orthorhombic ScNb3Re2 (space group Imm2, orthorhombic) by DFT (PBE) => lattice constant a 5.301 Å, lattice constant b 5.476 Å, lattice constant c 7.525 Å, density 10.58 g/cm³, mean distance to the nearest neighbour 2.803 Å, mean distance from Nb to its 6 nearest neighbours 2.831 Å
triclinic silica (SiO2) (space group P1, triclinic), Ag incorporated on the Si sublattice (Ag_{Si}) (site 4 of 4), 1 in 8 by DFT (PBE) => lattice constant a 5.195 Å, lattice constant b 7.002 Å, lattice constant c 7.002 Å, mean distance from the doped site to its 4 nearest neighbours 2.036 Å, change in volume per atom -2.271 %
tetragonal Co2NiSi6 (space group I4/mmm, tetragonal), Pt incorporated on the Ni sublattice (Pt_{Ni}), 1 in 5 by DFT (PBE) => lattice constant a 3.812 Å, lattice constant c 16.26 Å, mean distance from the doped site to its 8 nearest neighbours 2.473 Å, change in volume per atom 1.464 %
beta-Si3N4 (space group P63/m), O substituting for N (site 1 of 2), 1 in 16 by DFT (PBEsol) => lattice constant a 7.580 Å, lattice constant c 2.968 Å, mean distance from the doped site to its 3 nearest neighbours 1.802 Å, change in volume per atom 0.647 %
alpha-tin monoxide (space group P4/nmm, tetragonal), N incorporated on the O sublattice (N_{O}), under +1.2% of biaxial strain in the (001) plane, 25% N by PBE+D3(BJ) => lattice constant a 3.883 Å, lattice constant c 4.649 Å, mean distance from the doped site to its 4 nearest neighbours 2.187 Å, change in volume per atom -1.486 %
monoclinic LaY3O6 (space group Cm, monoclinic) by DFT (PBEsol) => lattice constant a 13.30 Å, lattice constant b 3.673 Å, lattice constant c 6.500 Å, density 5.968 g/cm³, mean distance to the nearest neighbour 2.252 Å, β of the conventional cell 118.5 °
trigonal Sn4S5Se3 (space group P3m1, trigonal), Bi incorporated on the Sn sublattice (Bi_{Sn}) (site 4 of 4), 25% Bi by PBE+D3(BJ) => lattice constant a 3.746 Å, lattice constant c 23.81 Å, mean distance from the doped site to its 6 nearest neighbours 2.830 Å, change in volume per atom 2.025 %
GeCrTe3, free-standing 2D crystal by DFT (PBE) => lattice constant a 6.911 Å, height between the outermost atoms 3.460 Å
Cd3SSe2 (space group Cm), Br substituting for Se (site 2 of 4), 25% Br by r2SCAN meta-GGA => lattice constant a 15.97 Å, lattice constant b 4.356 Å, lattice constant c 10.35 Å, mean distance from the doped site to its 4 nearest neighbours 2.877 Å, change in volume per atom 4.886 %
rhombohedral LiMoC2 (space group R-3m, rhombohedral), Ti incorporated on the Mo sublattice (Ti_{Mo}), 1 in 7 by r2SCAN meta-GGA (remark: doubtful: the cells may differ in a second way, such as a distortion that only some of them made, so their differences needn't come from the stated change) => lattice constant a 3.107 Å, lattice constant c 15.33 Å, mean distance from the doped site to its 6 nearest neighbours 2.129 Å, change in volume per atom 1.075 %
NaCl-type lanthanum monotelluride, Hf incorporated on the La sublattice (Hf_{La}), 1 in 16 by DFT (PBE) => lattice constant a 6.446 Å, mean distance from the doped site to its 6 nearest neighbours 3.044 Å, change in volume per atom -1.915 %
PdNi (space group R-3m) by DFT (PBE) => lattice constant a 2.691 Å, lattice constant c 25.55 Å
tetragonal YPaO4 (space group I4_1/amd, tetragonal) by DFT (PBEsol) => lattice constant a 5.331 Å, lattice constant c 10.65 Å
orthorhombic Nb2WMoS8 (space group Pmm2, orthorhombic), Ta incorporated on the Mo sublattice (Ta_{Mo}), 1 in 4 by PBE+D3(BJ) => lattice constant a 3.241 Å, lattice constant b 11.95 Å, lattice constant c 5.623 Å, mean distance from the doped site to its 6 nearest neighbours 2.454 Å, change in volume per atom 0.613 %
2H-silicon carbide (space group P6_3mc, hexagonal), Al incorporated on the Si sublattice (Al_{Si}), under -0.5% of biaxial strain in the (0001) plane, 25% Al by DFT (PBEsol) => lattice constant a 3.062 Å, lattice constant c 5.234 Å, mean distance from the doped site to its 4 nearest neighbours 1.990 Å, change in volume per atom 3.522 %
tetragonal TiVO4 (space group P-42_1m, tetragonal), Ta incorporated on the vanadium sublattice (Ta_{V}), 1 in 4 by r2SCAN meta-GGA => lattice constant a 4.592 Å, lattice constant c 5.935 Å, mean distance from the doped site to its 6 nearest neighbours 1.979 Å, change in volume per atom 3.055 %
hexagonal WMoO4 (space group P-6m2, hexagonal), Nb incorporated on the W sublattice (Nb_{W}), 1 in 4 by PBE+D3(BJ) => lattice constant a 2.843 Å, lattice constant c 9.910 Å, mean distance from the doped site to its 6 nearest neighbours 2.073 Å, change in volume per atom 0.537 %
Co2CuAg (space group P-6m2), Au substituting for Co (next to 6 Co and 6 Cu), 6.25% Au by DFT (PBEsol) => lattice constant a 2.594 Å, lattice constant c 17.32 Å, mean distance from the doped site to its 12 nearest neighbours 2.600 Å, change in volume per atom 1.531 %
delafossite copper indium oxide (space group R-3m, rhombohedral) by DFT (PBEsol) => lattice constant a 3.295 Å, lattice constant c 17.27 Å, density 6.456 g/cm³, mean distance to the nearest neighbour 1.910 Å, shortest distance between two atoms 1.822 Å [lab value: a = 3.29, c = 17.39 Å (3-layer polytype, powder)]
rhombohedral silver cobalt oxide (AgCoO2) (space group R-3m, rhombohedral) by DFT (PBEsol) => lattice constant a 2.843 Å, lattice constant c 18.34 Å [lab value: a = 2.873, c = 18.336 Å (3-layer polytype, powder)]
C2As2Te, free-standing 2D crystal by DFT (PBEsol) => lattice constant a 3.141 Å, lattice constant b 5.424 Å, mean distance to the nearest neighbour 2.073 Å, height between the outermost atoms 6.398 Å, mean distance from As to its 3 nearest neighbours 2.012 Å
tetragonal Ga3As2Sb (space group I-4m2, tetragonal) by DFT (PBE) => lattice constant a 4.192 Å, lattice constant c 17.70 Å, density 5.132 g/cm³, mean distance to the nearest neighbour 2.545 Å, shortest distance between two atoms 2.525 Å
α-gallium nitride, under -0.75% of biaxial strain in the (0001) plane by DFT (PBEsol) => lattice constant a 3.159 Å, lattice constant c 5.207 Å [lab value: GaN (wurtzite, P63mc): a = 3.189, c = 5.186 Å (single crystal, 5e+19 carriers per cm³, 298 K, platelets grown at high pressure, high free-electron concentration, X-ray diffraction)]
monoclinic Nb3S2O2 (space group Pm, monoclinic), P incorporated on the S sublattice (P_{S}) (site 3 of 4), 12.5% P by DFT (PBE) => lattice constant a 8.966 Å, lattice constant b 3.197 Å, lattice constant c 9.134 Å, mean distance from the doped site to its 4 nearest neighbours 2.449 Å, change in volume per atom 0.882 %